{"formula": "K2SnTeO6", "sg": "P-31c", "xc": "r2SCAN+rVV10", "energy of formation [eV per atom]": -1.74}
{"formula": "monoclinic KCoO2 (potassium cobalt oxide)", "sg": "P2_1", "observed": "KCoO2 (P4/nmm): volume 14.36 Å³/atom (diffraction)", "xc": "r2SCAN+U", "volume [Å³ per atom]": 15.3}
{"formula": "monoclinic NiCr(PO4)2", "sg": "C2/m", "xc": "r2SCAN", "volume [Å³ per atom]": 10.3}
{"formula": "hexagonal UNpTi intermetallic", "sg": "P-6m2", "xc": "r2SCAN", "energy of formation [eV per atom]": -0.01}
{"formula": "NbSiSe4Br4", "sg": "P-1", "xc": "r2SCAN+rVV10", "net moment [μB per atom]": 0.00}
{"formula": "RbAgPd2F6", "sg": "Pmn21", "xc": "r2SCAN", "volume [Å³ per atom]": 15.0}
{"formula": "rhombohedral H3B7O9", "sg": "R3", "xc": "PBE", "volume [Å³ per atom]": 27.4}
{"formula": "trigonal LiFe2F6 (lithium iron fluoride)", "sg": "P312", "xc": "r2SCAN+U", "remark": "the magnetic order is undecided", "largest atomic moment [μB]": 4.07, "magnetisation [T]": 0.00, "lead of parallel spins over the best other order [meV per magnetic atom]": -1}
{"formula": "tetragonal CaCdF4 (calcium cadmium fluoride)", "sg": "P4/mmm", "xc": "AFQMC on cohesion (with the RPA's size correction)", "cohesive energy by AFQMC [eV per atom]": 4.39, "share of the cohesive energy that comes from correlation [%]": 26}
{"formula": "La2Ru3Zn14", "sg": "R-3m", "xc": "r2SCAN", "density [g/cm³]": 8.03, "energy above competing phases [meV/atom]": -8, "cohesive energy [eV/atom]": 2.77, "states at Fermi level [per eV per atom]": 0.50}
{"formula": "orthorhombic AgCa2InSe4 (silver calcium indium selenide)", "sg": "Cmmm", "xc": "r2SCAN+rVV10", "density [g/cm³]": 5.31, "energy above competing phases [meV/atom]": 45, "cohesive energy [eV/atom]": 4.00}
{"formula": "cubic GdYAl4 intermetallic", "sg": "F-43m", "xc": "r2SCAN", "energy of formation [eV per atom]": -0.57}